Computed values

| Crystal | Space group | Case | Functional | Remark | Result | expt. |
|---|---|---|---|---|---|---|
| NiCuAl$_2$ | #123 | - | DFT-PBEsol | - | heat of formation -0.46 eV/atom | - |
| FeRu$_3$Zn$_2$Si$_2$ | #107 | - | MACE-MPA-0 (machine-learned potential) | - | heat of formation -0.31 eV/atom | - |
| ordered MgSe$_{0.75}$S$_{0.25}$ | #221 | [001]–[110] shear strain: +1.2% | GLLB-SC | - | calculated lowest direct bandgap 4.022 eV | - |
| SiO2 | P6222 | +1% biaxial strain in the (0001) plane | Tersoff (force field) | - | volume 14.4 Å³ per atom | unstrained SiO2 (P6222): volume = 13.23 Å³/atom (diffraction) |
| ordered Bi$_2$S$_{1.5}$Te$_{1.5}$ | #160 | uniaxially strained by +2% along [1$\bar{1}$00] | PBE+D3(BJ) | doubtful: the gap is so narrow that the bands may be inverted | m$_e$* 0.29 m_e | - |
| InB$_2$N$_3$ | #36 | - | PBE0@PBE | - | calculated lowest direct bandgap 2.783 eV | - |
| In3SbP2 | I-4m2 | -1.5% biaxial strain in the (110) plane | PET-OMat-S (machine-learned potential) | without LO-TO splitting | maximum zone-center phonon frequency (no LO-TO splitting) 287 cm⁻¹ | In3SbP2 (alloy, F-43m): highest zone-centre phonon = 295 cm⁻¹ (film, room-temperature Raman scattering) |
| BaPbNb$_2$O$_6$ | #123 | - | DFT-PBEsol | - | a-axis lattice constant 4.054 Å; lattice parameter c 8.121 Å; crystal density 7.795 g/cm³; average distance from each atom to its closest neighbor 2.195 Å | - |
| ordered Ge$_{0.5}$Si$_{0.5}$O$_2$ | #82 | -0.75% isotropic strain within the (110) plane | HSE06@PBE | - | calculated lowest direct bandgap 6.463 eV | - |
| ZrGe3O8 | Immm | - | DFT-PBEsol | - | heat of formation -2.13 eV/atom | - |
| MgGeO$_3$ (magnesium metagermanate) | #99 | - | PBE+D3(BJ) | doubtful | hole conductivity effective mass (directional harmonic mean) 1.187 m_e | - |
| VSeClBr | #44 | constrained to the VSClBr lattice | PBE+D3(BJ) | - | magnetic moment per atom 0.26 μB per atom | - |
| Fe$_2$Pt$_3$Pd$_3$ | #99 | - | MACE-MPA-0 (machine-learned potential) | - | VRH shear modulus G 89.49 GPa; polycrystalline Young's modulus (Hill) 234.6 GPa; elastic stiffness c11 288.6 GPa; elastic stiffness c12 166.1 GPa; elastic stiffness c13 165.8 GPa; elastic stiffness c33 284.5 GPa | - |
| Nb$_2$Zr$_2$TiN$_5$ | #166 | - | rev-vdW-DF2 | doubtful: it includes the strain energy of another functional's geometry | heat of formation -1.59 eV/atom | - |
| ordered Mg$_{0.5}$Zn$_{0.5}$Al$_2$O$_4$ | #216 | - | rigid-ion Morse (force field) | - | minimum optical phonon frequency ω$_{min}$ at the Γ point (imaginary modes negative) 214.3 cm⁻¹ | - |
| InGaAlN3 | Cm | - | DFT (r2SCAN) | - | compression modulus 180 GPa | - |
| Ru$_3$Ga | #194 | - | PET-OMat-S (machine-learned potential) | - | heat of formation 0.09 eV/atom | - |
| SnZnO2 | P4mm | - | HSE06@PBE | - | calculated lowest direct bandgap 2.587 eV | - |
| ScTiBiAlO$_6$ | #146 | +1.6% isotropic strain within the (0001) plane | CHGNet 0.3.0 (machine-learned potential) | - | energy relative to the unstrained structure 3.745 meV/atom; average of the two in-plane principal stresses (tension taken as positive) 3.209 GPa | - |
| BAs (boron arsenide) | - | 2D form | DFT-PBEsol | - | electron affinity 4.22 eV | - |
| ordered MgS$_{0.2}$Te$_{0.8}$ | #160 | - | DFT (LDA) | - | heat of formation -0.94 eV/atom | - |
| ZnGeN$_2$ (zinc germanium nitride) | #160 | - | DFT-PBEsol | doubtful | min. N–1NN distance 1.780 Å | - |
| cubic boron nitride | - | 3 GPa | optB88-vdW | - | volume 6.0 Å³ per atom | BN (F-43m) at ambient pressure: volume = 5.91 Å³/atom (diffraction) |
| Ba2LuRuO6 | Fm-3m | - | DFT-PBE | not the ground state | max. atomic spin moment m$_s$ 1.928 μ_B | ordered moment = 2.43 μB (powder, for Ru, 5 K, elastic neutron scattering) |
| CoAuCu2Sn4 | P3m1 | at 4.5 GPa | DFT (LDA) | - | volume 17.5 Å³ per atom | - |
| ScInN2 | C2/m | - | DFT-PBEsol | - | min. Sc–1NN distance 2.229 Å; d$_{max}$ from Sc to its first coordination shell 2.283 Å | - |
| Mn$_2$Co$_3$Ni$_3$ | #25 | [100]–[001] shear strain: +4.5% | DFT (r2SCAN) | - | DOS near E$_F$ (about ±0.2 eV) 0.723 states/eV per atom; spin polarization around the Fermi energy -32.69 %; max. atomic spin moment m$_s$ 3.347 μ_B | - |
| Sc5N4P | I4/m | +2.25% biaxial strain in the (001) plane | DFT-PBE | - | a-axis lattice constant 7.554 Å; lattice parameter c 4.708 Å; crystal density 3.855 g/cm³; average distance from each atom to its closest neighbor 2.234 Å; min. P–1NN distance 2.354 Å; d$_{max}$ from P to its first coordination shell 2.566 Å | - |
| MnFeCo2Ni4 | Pmm2 | -0.5% uniaxial strain along [001] | DFT-PBEsol | - | a-axis lattice constant 3.484 Å; b-axis lattice constant 3.497 Å; lattice parameter c 6.956 Å; crystal density 9.081 g/cm³; average distance from each atom to its closest neighbor 2.449 Å; min. Co–1NN distance 2.439 Å | - |
| PdZnPb$_2$O$_6$ | #146 | - | DFT-PBE | - | heat of formation -0.85 eV/atom | - |
| LuYO3 | P3m1 | +2% biaxial strain in the (0001) plane, other dimensions held | DFT-PBE | - | calculated band gap E$_g$ 3.89 eV | - |
| Ta$_2$NS | #38 | - | PET-OMat-S (machine-learned potential) | - | heat of formation -0.62 eV/atom | - |